Computed values

compound  symmetry  system  method  mean atomic volume [A^3/atom]  experiment
AlHo3N  Pm-3m  -  r²SCAN  21.0  -
ZnHg4TeS4  I-4m2  -  r2SCAN+rVV10  25.9  -
Ga4SnBi2Te  I-42m  -  r2SCAN+rVV10  30.5  -
AgSeO3Cl  P-1  -  r2SCAN+rVV10  17.0  -
hcp Tm  P63/mmc  -  r²SCAN  30.6  volume = 30.10 Å³/atom (diffraction)
Ce3Os2Ge7  Cmmm  -  r²SCAN  20.4  -
AlSb  -  -  DFT-LDA  28.5  volume = 28.86 Å³/atom (diffraction)
InHfCu2  Fm-3m  -  r²SCAN  16.0  -
Ti3Zr12HfBa16O48  I4mm  -  r2SCANh  14.3  -
HgAs2  I4122  -  r2SCAN+D4  25.5  -
W3Al2GeSi3  C2  -  r²SCAN  14.2  -
FeMnBiSrO6  R3  -  r2SCAN+U+rVV10  11.6  -
pyrochlore Mn2Y2O7  -  -  r²SCAN  11.0  volume = 11.03 Å³/atom (diffraction)
Co2NbY2  Immm  -  r²SCAN  19.5  -
InRb  R-3m  -  r²SCAN  56.0  -
Mg2BaN2  P-3m1  NSP calculation  r²SCAN  15.7  -
Nb8Co8ZnSr15O48  P1  -  r2SCAN+U  11.7  -
CaMn3P4O14  P21/c  -  r2SCAN+U  11.9  -
Ga8Ag3Y3  Immm  -  GGA-PBEsol  18.3  -
CaAlO4B  Ccc2  -  r²SCAN  12.9  volume = 12.89 Å³/atom (diffraction)
Sn4Ag2Pd  C2/m  -  r2SCAN+rVV10  22.7  -
Ag3GeTe4  I-42m  -  r2SCAN+rVV10  30.5  -
W5Se2  I4/mmm  -  r2SCAN+rVV10  17.4  -
NbO2  P21/c  -  HSE  11.6  NbO2 (I41/a): volume = 11.69 Å³/atom (diffraction)